Computed values

hexagonal NbW2CN2 (P-6m2)
functional: revPBE
electronic DOS in a window of about ±0.2 eV centered on the Fermi energy: 0.295 states/eV per atom

orthorhombic CrO3 (Ama2), -3.6% (001) biaxial strain
functional: r2SCAN+rVV10
calculated bandgap: 2.2 eV
experimental value: unstrained CrO3 (Ama2): optical gap = 2.0 eV

GeSb2S2Te2, freestanding sheet, biaxial strain ε∥ = +0.8%
functional: rVV10
average nearest-neighbour interatomic distance: 2.842 angstrom
thickness d from the bottommost to the topmost atom: 10.87 angstrom
minimum distance from Sb to its nearest neighbors: 2.732 angstrom
longest Sb bond length in the first coordination shell: 3.210 angstrom

K2MnF4 (I4/mmm)
functional: r2SCAN+rVV10
remark: doubtful: it includes the strain energy of another functional's geometry
formation energy from the elements: -3.0 eV/atom

trigonal WMo2 (P-3m1), -2.4% axial strain in the [0001] direction
functional: LDA
electronic DOS in a window of about ±0.2 eV centered on the Fermi energy: 0.546 states/eV per atom
avg. Fermi velocity vF: 7.660 10⁵ m/s

tetragonal Pb2TiSnO6 (P4/mmm)
functional: mBJ
calculated minimum direct band gap: 2.440 eV

monoclinic Si4CSn3 (Pm)
functional: r²SCAN
formation energy from the elements: 0.3 eV/atom

monoclinic Ti3MoSi3Ge (Pm), -1% (001) biaxial strain
functional: PET-MAD-S 1.6 (machine-learned potential)
ΔE vs. the undeformed cell: 1.965 meV atom⁻¹
mean biaxial stress (tension positive): -2.092 GPa

CdO (Fm-3m), at 8 GPa
functional: GGA-PBE
atomic volume: 13 Å^3/atom
experimental value: CdO (Fm-3m) at ambient pressure: volume = 12.95 Å³/atom (diffraction)

hexagonal Ta2NbWC4 (P-6m2), -3% (0001) biaxial strain, out-of-plane dimension fixed
functional: MACE-MPA-0 (machine-learned potential)
ΔE vs. the undeformed cell: 54.89 meV atom⁻¹
mean biaxial stress (tension positive): -29.15 GPa

MgCd4Se2Te3 (I-4m2)
functional: LDA
electron effective mass m*: 0.07 m_e

Ge2Bi2Te, freestanding sheet
functional: GGA-PBEsol
calculated bandgap: 0.0 eV